Simulation summary

When STi2 (Pnnm) is measured, the volume is 14.72 Å³/atom (diffraction). At the PET-OMAD-S (machine-learned potential) level, STi2 (space group No. 194) shows a mean atomic volume of 15.5 Å³ per atom. At the OFR2 level, Al9Ca2La (space group No. 166) (remark: doubtful: it includes the strain energy of another functional's geometry) shows a formation enthalpy of -0.34 eV atom⁻¹. When unstrained OZn (P63mc) is measured, the thermal conductivity is 54 W/(m K) (single crystal, along c, 300 K). When unstrained OZn (hexagonal, P63mc) is measured, the thermal conductivity is 54 W/(m K) (300 K, mean over crystal axes). When unstrained OZn (wurtzite, P63mc) is measured, the thermal conductivity is 60 W/(m K) (in the basal plane). According to PBEsol, rocksalt OZn (space group No. 225) (-0.75% uniaxial strain along [001]) has a lowest zone-centre optic mode frequency (negative when imaginary) of 224.7 cm-1, an average κ_L at 300 K of 9.638 W m⁻¹ K⁻¹, a 300 K lattice thermal conductivity (LTC) transverse to the c axis of 9.308 W m⁻¹ K⁻¹, a κ_L along the c axis at 300 K of 10.30 W m⁻¹ K⁻¹ and a κ_l,avg (300 K, no isotope scattering) of 9.767 W m⁻¹ K⁻¹. At the HSE06 level, WTi2Ru5 (space group Fmm2) (on the lattice of WMo2Ru5) shows an electronic density of states near the Fermi level (within about 0.2 eV) of 0.766 states/eV per atom. According to revTPSS, Al2As5Ga2In (space group No. 119) has a computed bandgap energy of 0.81 eV. At the HSE06 level, Ba5OSSb2 (space group No. 123) shows a computed bandgap energy of 1.16 eV. According to PBEsol, AsBiO6Sr (space group No. 149) (+1.2% biaxial strain in the (0001) plane) has a mean atomic volume of 14.4 Å³ per atom. At the SevenNet-0 (machine-learned potential) level, BaHfO6Sc2 (space group No. 146) shows a c44 of 47.46 GPa, a highest phonon frequency at q = 0 for the cell used in the calculation of 642.5 cm-1, a ν (Hill average) of 0.302, a speed of sound (longitudinal, polycrystalline) of 5.800 km/s, a speed of sound (shear waves, polycrystal) of 3.091 km/s and a Debye temperature Θ_D from the average sound velocity of 430.0 K. At the PBEsol level, CdZn3O4 (space group P-43m) (remark: without LO-TO splitting) shows a top zone-centre optical mode of 510 cm-1. According to HSE06+D3(BJ), BiSbTe3 (space group No. 10) (at 1 GPa) has a computed E_g^dir of 0.328 eV. At the PET-OMAD-S (machine-learned potential) level, Mg2YAg (space group F-43m) shows a G_VRH of 21.64 GPa, a Young's modulus (Voigt–Reuss–Hill average) of 57.01 GPa, a c11 of 66.80 GPa, a c12 of 44.52 GPa, a c44 of 33.69 GPa and a ν (Hill average) of 0.317. At the PET-MAD-S 1.6 (machine-learned potential) level, Pd2SnSr (space group No. 12) shows a highest phonon frequency at q = 0 for the cell used in the calculation of 196.8 cm-1. In the lab, Ag2GeS3 (Cmc21) shows a formation enthalpy of -198 kJ/mol, or -0.342 eV/atom (298 K, EMF). According to LDA, Ag2GeS3 (space group No. 9) (remark: doubtful: it includes the strain energy of another functional's geometry) has a formation enthalpy of -0.25 eV atom⁻¹. At the HSE06 level, NRuW2 (space group No. 187) shows a lowest zone-centre optic mode frequency (negative when imaginary) of 103.4 cm-1. According to SOGGA, Ni3Sn (space group No. 194) has an electronic density of states near the Fermi level (within about 0.2 eV) of 0.589 states/eV per atom and an energy relative to the Pm-3m phase of 0.00 meV/atom. At the BEEF-vdW level, HgO2 (space group No. 205) (at 5 GPa) shows a computed bandgap energy of 0.00 eV.